Simulation summary

compound & symmetry & method & volume [Å^3/atom] & expt. \\
\hline
BiSb$_{2}$Te & R3m, #160 & r2SCAN+rVV10 & 31.1 & - \\
InSn$_{2}$Te$_{2}$Se & Imm2, #44 & DFT-r2SCAN & 30.4 & - \\
Cs$_{2}$PtI$_{6}$ & Fm$\bar{3}$m, #225 & r2SCAN+rVV10 & 40.4 & volume = 38.59 Å³/atom (diffraction) \\
Ga$_{6}$Se$_{5}$S$_{4}$ & Pmmn, #59 & HSE06+D3 & 23.2 & - \\
Ta$_{2}$O$_{3}$Br$_{3}$ & Pmmm, #47 & DFT-HSE06 & 26.3 & - \\
MnFeB$_{6}$ & Cm, #8 & DFT-r2SCAN & 7.4 & - \\
ZnGaAlS4 & I-4 & DFT-r2SCAN & 20.9 & - \\
Zr$_{6}$N$_{5}$ & C2/m, #12 & DFT-r2SCAN & 13.2 & - \\
VW & Cmmm, #65 & DFT-PBEsol & 14.2 & - \\
Sc$_{5}$MgB$_{4}$N$_{4}$ & R$\bar{3}$m, #166 & DFT-r2SCAN & 10.8 & - \\
BeB$_{4}$ & Im$\bar{3}$m, #229 & DFT-r2SCAN & 7.0 & - \\
Y$_{4}$Cr$_{2}$NbSbO$_{14}$ & P222$_{1}$, #17 & r2SCAN+U & 12.1 & - \\